DFT results

Q: What does r2SCAN+rVV10 give for CsKFeGeTe4 [I222]?
A: The formation energy is -0.58 eV/atom.

Task: estimate the HSE06 result for MoPt2-type VPt2 [Immm].
Answer: formation energy -0.64 eV/atom
In experiments on VPt2 (Immm), the formation enthalpy is -111.6 kJ/mol (direct synthesis calorimetry at 1473 K).

Task: estimate the MACE-MPA-0 (machine-learned potential) result for Ca2AlAsO6 [Fm-3m].
Answer: formation energy -2.59 eV/atom

Q: What does MACE-MPA-0+D3(BJ) (machine-learned potential) give for the strontium calcium antimonide SrCaSb [I4/mmm, No. 139]?
A: The formation energy is -0.95 eV/atom.